Computed values

Fe2OF3 in Cmcm, no. 63, biaxially strained by +1% in the (001) plane by DFT (PBE) (remark: not the ground state) => volume 12.2 Å³ per atom
MoVC2 in Pmma, +1.5% biaxial strain in the (010) plane by DFT (PBE) => lattice constant a 5.606 Å, lattice constant b 2.858 Å, lattice constant c 5.077 Å, density 6.977 g/cm³, mean distance to the nearest neighbour 2.167 Å, shortest distance from V to its first shell of neighbours 2.155 Å
zinc germanium nitride in R-3m, no. 166 by PBE+D3(BJ) => formation energy 0.09 eV per atom
L21 Co2MnSi, pressure: 5 GPa by DFT (r2SCAN) => density of states within about 0.2 eV of the Fermi level 0.269 states/eV per atom, mean Fermi velocity 5.853 10⁵ m/s, spin polarisation near the Fermi level 99.92 %, largest spin moment on one atom 3.027 μB; vs measured: Co2MnSi (Heusler, Fm-3m) at ambient pressure: ordered moment 3.57 μB (for Mn)
Y5Si3C in P63/mcm, no. 193, uniaxial strain ∥ [1-100]: +1.2% by DFT (PBE) => lattice constant a 8.531 Å, lattice constant c 6.397 Å, density 4.490 g/cm³, mean distance to the nearest neighbour 2.771 Å, shortest distance from Si to its first shell of neighbours 2.993 Å, longest distance from Si to its first shell of neighbours 3.148 Å
Al3Ga3Au2Ir2 in Pm, no. 6 by PET-MAD-S 1.6 (machine-learned potential) => lowest optical phonon at the zone centre (negative if imaginary) 58.45 cm⁻¹
TiMnO2Br2 in Pmm2, no. 25, biaxially strained by +1% in the (001) plane by vdW-DF => largest spin moment on one atom 4.461 μB
Mg3HgS2Se2 in P3m1, no. 156 by DFT (r2SCAN) => volume 25.2 Å³ per atom
TaBiSn2O6 in Pmm2, no. 25 by r2SCAN+rVV10 => formation energy -1.82 eV per atom
Y3AlSc2N6 in P2/m, no. 10 by PET-OMat-S (machine-learned potential) => formation energy -1.62 eV per atom
tungsten disulphide in P63/mmc, no. 194 by PBE+D3(BJ) (remark: without LO-TO splitting) => highest zone-center phonon 438 cm⁻¹; vs measured: highest zone-centre phonon 438.3 cm⁻¹ (powder, 300 K, infrared reflectance)
SnSSe in Cc by DFT (r2SCAN) => shortest distance from Se to its first shell of neighbours 2.539 Å, longest distance from Se to its first shell of neighbours 2.542 Å
α-lead monoxide in P4/nmm, no. 129 by PBE+D3(BJ) => elastic constant C33 22.52 GPa, elastic constant C44 16.97 GPa, Poisson's ratio (Hill average) 0.331, hole mass (harmonic mean over directions) 2.632 m_e
RuMo in P-6m2, no. 187, biaxially strained by -0.8% in the (0001) plane by TPSS => density of states within about 0.2 eV of the Fermi level 0.843 states/eV per atom, mean Fermi velocity 5.387 10⁵ m/s
MnAs2O6 in P-31m, no. 162 by PBE0 => calculated band gap 3.47 eV
CrMo2TiB4 in Amm2, no. 38, biaxially strained by +1% in the (100) plane by PET-OMat-S (machine-learned potential) => energy relative to the unstrained cell 3.284 meV/atom, mean in-plane stress, positive in tension 5.177 GPa
Sn2CuNi in P-6m2, no. 187 by PET-OMat-S (machine-learned potential) => lowest optical phonon at the zone centre (negative if imaginary) 70.55 cm⁻¹
In2CuAgPt4 in P4/mmm, no. 123 by DFT (LDA) => formation energy -0.35 eV per atom
cubic spinel cadmium indate by DFT (LDA) => electron effective mass 0.16 electron masses
tetragonal ZrOS in P4/nmm, -1.5% biaxial strain in the (001) plane by DFT (PBE) (remark: without LO-TO splitting) => highest zone-center phonon 571 cm⁻¹
SnHgMn2 in Pmmm, no. 47 by DFT (r2SCAN) (remark: not the ground state; doubtful: it includes the strain energy of another functional's geometry) => formation energy 0.10 eV per atom
Ti2ZrSnO8 in Pmm2, no. 25, pressure: 9 GPa by DFT (PBEsol) => longest distance from Sn to its first shell of neighbours 2.000 Å, change in volume -4.545 %
Sn6C5Ge in R3, no. 146 by PET-MAD-S 1.6 (machine-learned potential) => elastic constant C44 52.56 GPa, Poisson's ratio (Hill average) 0.251, Vickers hardness (empirical estimate) 9.858 GPa, longitudinal speed of sound in a polycrystal 5.467 km/s, transverse speed of sound in a polycrystal 3.153 km/s, elastic Debye temperature 399.1 K
Sc6C5N in C2/m, no. 12 by PET-OMat-S (machine-learned potential) => bulk modulus 171 GPa
NbCoSc2O6 in C2/m, no. 12 by DFT (PBE) => density 4.590 g/cm³, mean distance to the nearest neighbour 2.002 Å, lattice constant a 9.687 Å, lattice constant b 5.590 Å, lattice constant c 5.129 Å, β of the conventional cell 118.4 °
barium zinc fluoride in R-3m, no. 166 by r2SCAN0 => calculated smallest direct gap 7.766 eV
NbTaK2O6 in P4/mmm, no. 123 by DFT (PBE) (remark: doubtful: it includes the strain energy of another functional's geometry) => formation energy -2.57 eV per atom
AlLa6Sb in P4/mmm, no. 123 by PET-OMat-S (machine-learned potential) => elastic constant C44 28.44 GPa
B2NP in P-4m2 by DFT (PBEsol) => lowest optical phonon at the zone centre (negative if imaginary) 399.8 cm⁻¹
FePdSi4 in R-3m, -1.5% biaxial strain in the (0001) plane by DFT (PBEsol) => volume 13.9 Å³ per atom
Mo2NbV2C5 in I4/mmm, no. 139 by PET-MAD-S 1.6 (machine-learned potential) => shear modulus (Hill average) 137.7 GPa, Young's modulus (Hill average) 351.4 GPa, elastic constant C11 425.9 GPa, elastic constant C12 252.8 GPa, elastic constant C13 107.9 GPa, elastic constant C33 563.3 GPa
VTiZrSi3 in Amm2, no. 38, +2.25% shear deformation between [001] and [010] by AM05 => density of states within about 0.2 eV of the Fermi level 0.480 states/eV per atom, energy relative to the unstrained cell 2.826 meV/atom, shear stress 2.650 GPa